Calculated properties

| formula | symmetry | method | remark | bulk-to-shear modulus ratio | longitudinal acoustic velocity [km s⁻¹] | transverse speed of sound [km s⁻¹] | average acoustic velocity [km s⁻¹] | T$_{Debye}$ [K] | minimum lattice thermal conductivity [W/(m·K)] | experimental value |
|---|---|---|---|---|---|---|---|---|---|---|
| La$_{2}$P$_{3}$Y | P$\bar{3}$m1, no. 164 | r²SCAN+rVV10 | metallic, and in good metals electrons carry most of the heat | 1.56 | 5.57 | 3.27 | 3.63 | 365 | 0.77 | - |
| chromium dinitride | P6$_{3}$/mmc, no. 194 | r2SCAN | - | 1.38 | 10.9 | 6.63 | 7.32 | 1100 | 3.4 | - |
| SrCa5Zn4 | P4/mmm | r2SCAN | metallic, and in good metals electrons carry most of the heat | 1.54 | 4.06 | 2.40 | 2.65 | 258 | 0.52 | - |
| NbO$_{8}$ScSi$_{2}$ | I$\bar{4}$m2, no. 119 | r2SCAN | - | 2.07 | 9.40 | 5.10 | 5.69 | 777 | 2.3 | - |
| KS$_{2}$Yb | R$\bar{3}$m, no. 166 | r2SCAN | - | 1.60 | 4.28 | 2.50 | 2.77 | 281 | 0.60 | - |
| Ir$_{3}$Mo$_{2}$V | Pmmm, no. 47 | r2SCAN | metallic, and in good metals electrons carry most of the heat | 1.92 | 5.88 | 3.26 | 3.63 | 444 | 1.2 | - |
| Ga$_{3}$Ge$_{2}$PtScY$_{2}$ | Amm2, no. 38 | r2SCAN | metallic, and in good metals electrons carry most of the heat | 2.44 | 4.40 | 2.27 | 2.54 | 283 | 0.70 | - |
| half-Heusler zirconium nickel tin | F$\bar{4}$3m, no. 216 | r2SCAN | - | 1.63 | 5.54 | 3.22 | 3.57 | 398 | 0.93 | Debye temperature 398 K (from elastic constants, speeds of sound) |
| BGa$_{2}$La$_{2}$Ru$_{2}$ | C2/m, no. 12 | r2SCAN | metallic, and in good metals electrons carry most of the heat | 2.96 | 3.88 | 1.87 | 2.10 | 231 | 0.58 | - |
| La4InGe2 | I-42d | r2SCAN | metallic, and in good metals electrons carry most of the heat | 2.80 | 3.34 | 1.64 | 1.84 | 175 | 0.37 | - |
| GaMgO$_{4}$Rh | Imma, no. 74 | r2SCAN | - | 2.40 | 7.24 | 3.75 | 4.20 | 572 | 1.7 | - |
| Al$_{4}$Hf$_{3}$Pd$_{2}$ | C2/m, no. 12 | r2SCAN | metallic, and in good metals electrons carry most of the heat | 1.94 | 5.07 | 2.80 | 3.12 | 359 | 0.89 | - |
| dichromium pentoxide | P2$_{1}$2$_{1}$2$_{1}$, no. 19 | r²SCAN+U | - | 1.31 | 5.43 | 3.34 | 3.68 | 458 | 1.2 | - |
| Ca2TaWN5 | Cmc21 | r2SCAN | - | 1.30 | 4.22 | 2.60 | 2.87 | 360 | 0.93 | - |
| BaPd$_{2}$Zn$_{9}$ | I4$_{1}$/amd, no. 141 | r2SCAN | metallic, and in good metals electrons carry most of the heat | 3.17 | 3.89 | 1.83 | 2.06 | 240 | 0.64 | - |
| Ba$_{2}$HfMnSe$_{5}$ | Cmc2$_{1}$, no. 36 | r²SCAN+rVV10 | - | 1.90 | 3.50 | 1.95 | 2.17 | 213 | 0.45 | - |